First-principles data

compound & symmetry & case & method & remark & result & observed \\
\hline
ZrHf$_2$Se$_4$Te$_2$ & Cm & under 4 GPa pressure & rev-vdW-DF2 & - & density of states N(E) averaged over approximately E$_F$ ± 0.2 eV 0.237 states/eV per atom & - \\
Rb$_{2}$Al$_{2}$BiAsH$_{2}$ & Pm, monoclinic & -2.4% [010] uniaxial strain, lateral dimensions fixed & DFT-PBEsol & - & electron effective mass 0.13 m0 & - \\
Mg4LaAl3 & P4/mmm & - & r2SCAN+SOC & - & cell volume per atom 24.1 Å^3/atom & - \\
Au$_2$VNb$_3$ & P1 & - & vdW-DF3-opt1 & doubtful: it includes the strain energy of another functional's geometry & E$_f$ -0.09 eV atom⁻¹ & - \\
Sn$_3$SSe$_3$Te$_2$ & P3m1 & P3m1 chemical order, 12% hetero-pairs & r2SCAN+D3(BJ) & - & ρ$_{calc}$ 5.863 g/cm3; mean nearest-neighbor separation 2.751 Å; lattice parameter a 3.887 Å; unit cell dimension c 38.11 Å & - \\
ordered Pb$_2$CdSe$_{2.5}$Te$_{0.5}$ & P-3m1 & - & hybrid DFT (HSE06) & - & calculated E$_{gap}$ 0.76 eV & - \\
GaTi$_3$C & Pm-3m & +3% biaxial (001) strain at constant perpendicular cell length & HSEsol+SOC & - & calculated E$_{gap}$ 0.00 eV & - \\
Ni2CuSn & Fm-3m & -2% biaxial strain in the (111) plane & hybrid DFT (HSE06) & - & cell volume per atom 12.7 Å^3/atom & unstrained Ni2CuSn (Fm-3m): volume 13.05 Å³/atom (diffraction) \\